Formula, Space group, Case, Method, Remark, Result, expt.
HfTi₃Se₈, I4̄2m, -, GFN1-xTB (tight binding), doubtful, shear modulus (VRH average) 20.01 GPa; Young's modulus (Voigt–Reuss–Hill average) 55.06 GPa; ν (Hill average) 0.376; longitudinal acoustic velocity (polycrystalline average) 3.934 km/s; S-wave velocity of the polycrystalline material 1.755 km/s; ΘD (elastic) 216.0 K, -
Si2GeSn, Pmm2, -, DFT (PBEsol), -, lattice parameter a 4.054 Å; length of lattice vector b 4.076 Å; c-axis lattice parameter 5.782 Å; crystal density 4.301 g cm⁻³; mean NN distance 2.448 Å; shortest Ge nearest-neighbour distance 2.431 Å, -
beta-quartz GeO₂, -, -, PET-OMat-S (machine-learned potential), -, volume per atom 16.8 Å^3/atom, GeO2 (P42/mnm): volume = 9.26 Å³/atom (diffraction)
ZrTi₃O₈, P4̄m2, "-3.6% biaxial strain in the (110) plane, other dimensions held", DFT (PBE), -, total energy per atom referenced to zero strain 40.92 meV/atom; average in-plane stress (σxx + σyy)/2 (tensile > 0) -15.23 GPa, -
ScAlSb2, P3m1, -, DFT (PBE), -, volume per atom 33.2 Å^3/atom, -
SnSi₃C₄, P3m1, "+3% biaxial strain in the (0001) plane, other dimensions held", PBE0, -, calculated E_gap 2.91 eV, -
WS₃, P6/mmm, -, PW91, -, electronic density of states near the Fermi level (within about 0.4 eV) 0.514 states/eV per atom, -
YGe₃, Cmcm, -, r2SCAN meta-GGA, -, electronic density of states near the Fermi level (within about 0.2 eV) 0.292 states/eV per atom, -
Sr2TiSnO6, Fm-3m, on the lattice of Ba2TiSnO6, LAK, doubtful, average electron effective mass 3.63 m₀, -
Ti₂CN, P4/mmm, +0.5% biaxial strain in the (100) plane, DFT (PBE), -, volume per atom 9.9 Å^3/atom, -
karrooite (MgTi₂O₅), Cmcm, +1% biaxial strain in the (001) plane, GFN1-xTB (tight binding), -, total energy per atom referenced to zero strain 1.660 meV/atom; average in-plane stress (σxx + σyy)/2 (tensile > 0) 2.631 GPa, -
BaTiO₃, Amm2, +1.2% biaxial strain in the (100) plane, SevenNet-l3i5 (machine-learned potential), -, lowest zone-centre optic mode frequency (negative when imaginary) 137.4 cm-1, -